Task: estimate the DFT (r2SCAN) result for monoclinic GaNaAs [C2/m, No. 12] (pressure: 3 GPa).
Answer: volume 22 Å³/atom

Task: estimate the DFT (r2SCAN) result for monoclinic Hf₃Sr₂S₈ [C2/m, No. 12] (pressure: 2 GPa) (remark: without LO-TO splitting).
Answer: highest zone-center phonon 370 cm-1

Q: What does rVV10 give for monoclinic SnHf₃Se₆Te₂ [P2/m, No. 10]?
A: The computed band gap is 0.0 eV.

Q: What does rVV10 give for h-boron nitride (sheared by +4.5% between the [0001] and [11̄00] axes) (remark: doubtful: the differences between the cells may be largely numerical noise or rounding; without LO-TO splitting)?
A: The highest zone-center phonon is 1324 cm-1.
Measurements on unstrained BN (hexagonal, P63/mmc) find a highest zone-centre phonon of 1370 cm⁻¹ (Lorentz oscillator parameters from literature infrared data).

Task: estimate the r2SCAN+D4 result for monoclinic Mg₂TeS [Cm, No. 8].
Answer: mean electronic relative permittivity 4.517 and long-wavelength refractive index (mean over directions) 2.125

Task: estimate the DFT (PBEsol) result for orthorhombic Sc₂Ba₂AsP [Imma, No. 74].
Answer: volume 31 Å³/atom

Q: What does DFT (r2SCAN) give for CaZn2GaAl [Imm2]?
A: The resistivity at 300 K is 12 μΩ cm.

Q: What does r2SCAN0 give for rhombohedral Ga₂In₂AsP₃ [R3m, No. 160] (pressure: 2 GPa)?
A: The computed band gap is 1.6 eV.

Task: estimate the DFT-LDA result for orthorhombic NiV₂ [Fmmm, No. 69].
Answer: volume 12 Å³/atom

Task: estimate the r2SCAN+SOC result for Zr2Ta2SiGe [Imma].
Answer: computed band gap 0.0 eV

Task: estimate the DFT (r2SCAN) result for monoclinic TiLa₂SrO₆ [C2/m, No. 12].
Answer: hole mass (harmonic mean over directions) 1.680 m_e

Task: estimate the hybrid DFT (HSE06) result for monoclinic ZnAg₂GeS₄ [Pc, No. 7] (remark: doubtful: it includes the strain energy of another functional's geometry).
Answer: formation energy -0.5 eV/atom
Measurements on ZnAg2GeS4 (phase not stated) find a formation enthalpy of -448.9 kJ/mol (298.15 K, from equilibrium with GeS, Ge and ZnS, extrapolated from about 500 K, EMF of galvanic cells).

Q: What does r2SCAN+rVV10 give for tetragonal InFe₂MoN [P4/mmm, No. 123]?
A: The computed band gap is 0.0 eV.

Task: estimate the PET-OMAD-S (machine-learned potential) result for tetragonal Zn₂Pt₄Mg₂B [I4/mmm, No. 139].
Answer: shear modulus (Hill average) 30.24 GPa, Young's modulus (Hill average) 84.96 GPa, elastic constant C11 245.3 GPa, elastic constant C12 120.5 GPa, elastic constant C13 109.5 GPa and elastic constant C33 186.5 GPa

Q: What does DFT (r2SCAN) give for ScPdCuNi3 [R3m]?
A: The volume is 13 Å³/atom.

Q: What does SevenNet-0 (machine-learned potential) give for orthorhombic TaW₃ [Pmm2, No. 25]?
A: The volume is 17 Å³/atom.